DFT results

## Ca3Al2Ge2 (Immm)
DFT (r2SCAN) results
average volume per atom: 24.8 Å³ per atom

## C6H2N2TeBr2 (P21/c)
DFT (r2SCAN) results
average volume per atom: 16.4 Å³ per atom
measured: volume 15.43 Å³/atom (173 K, diffraction)

## Fe5Ni7 (C2/m, monoclinic)
DFT (r2SCAN) results
average volume per atom: 11.1 Å³ per atom

## Ag2MnSiSe4 (Pc, monoclinic)
hybrid DFT (HSE06) results
average volume per atom: 25.3 Å³ per atom

## Mg3BN3 (P63/mmc)
DFT (r2SCAN) results
average volume per atom: 12.5 Å³ per atom
measured: volume 12.46 Å³/atom (diffraction)

## CaMg4Pd2 (P42/mnm, tetragonal)
DFT (r2SCAN) results
average volume per atom: 21.0 Å³ per atom

## AsP (R3m, rhombohedral)
r2SCAN+rVV10 results
average volume per atom: 27.1 Å³ per atom

## Ba2GaPS5 (Pnma, orthorhombic), spin-restricted
r2SCAN+rVV10 results
average volume per atom: 26.1 Å³ per atom

## MgAl2Ge2 (P-3m1, trigonal)
DFT (r2SCAN) results
average volume per atom: 19.7 Å³ per atom

## Fe4Zn (Fmmm, orthorhombic)
DFT (r2SCAN) results
average volume per atom: 12.1 Å³ per atom

## CaLa2O (R-3m, rhombohedral), spin-restricted
DFT (r2SCAN) results
average volume per atom: 30.1 Å³ per atom

## half-Heusler ZrPdSn
DFT (r2SCAN) results
average volume per atom: 21.4 Å³ per atom
measured: volume 21.05 Å³/atom (diffraction)

## CaB2C6 (P6/mmm, hexagonal)
DFT (r2SCAN) results
average volume per atom: 11.5 Å³ per atom

## NaBa2N (R3m, rhombohedral)
DFT (r2SCAN) results
average volume per atom: 36.6 Å³ per atom

## CuAlOSe (P4/nmm, tetragonal)
DFT (r2SCAN) results
average volume per atom: 13.6 Å³ per atom

## Mn7GeN2 (P4/mmm)
DFT (r2SCAN) results
average volume per atom: 12.7 Å³ per atom

## LiCuIn2Se4 (I-4, tetragonal)
DFT (r2SCAN) results
average volume per atom: 25.3 Å³ per atom

## Al2SnO5 (Cmcm, orthorhombic)
DFT (r2SCAN) results
average volume per atom: 10.9 Å³ per atom

## SrIr2O6 (P-31m, trigonal)
DFT (r2SCAN) results
average volume per atom: 14.1 Å³ per atom

## Ti2GeC MAX phase
DFT (r2SCAN) results
average volume per atom: 13.3 Å³ per atom

## Hf2Ta2C3 (R-3m, rhombohedral)
DFT (PBEsol) results
average volume per atom: 12.8 Å³ per atom

## Nb3VO8 (Cm, monoclinic)
hybrid DFT (HSE06) results
average volume per atom: 13.4 Å³ per atom

## Fe4AlSn (F-43m, cubic)
DFT (r2SCAN) results
average volume per atom: 14.2 Å³ per atom

## YFe8Al4 (I4/mmm)
DFT (r2SCAN) results
average volume per atom: 14.0 Å³ per atom

## Cr5Si (Cmmm, orthorhombic)
DFT (r2SCAN) results
average volume per atom: 12.3 Å³ per atom

## BCl3 (P63/m)
rev-vdW-DF2 results
average volume per atom: 25.4 Å³ per atom
measured: volume 26.21 Å³/atom (diffraction)

## Ca2PF (P2/m)
DFT (r2SCAN) results
average volume per atom: 24.8 Å³ per atom

## TiV2O4 (P-1, triclinic)
r2SCAN+U results
average volume per atom: 10.7 Å³ per atom

## LiCrVO4 (Imma, orthorhombic)
hybrid DFT (HSE06) results
average volume per atom: 10.0 Å³ per atom

## monoclinic LiYO2
hybrid DFT (HSE06) results
average volume per atom: 12.9 Å³ per atom
measured: volume 12.87 Å³/atom (diffraction)

## KClO2 (Cmcm, orthorhombic)
DFT (r2SCAN) results
average volume per atom: 17.9 Å³ per atom
measured: volume 18.07 Å³/atom (293 K, diffraction)

## LaBiO3 (R3c, rhombohedral)
DFT (r2SCAN) results
average volume per atom: 17.1 Å³ per atom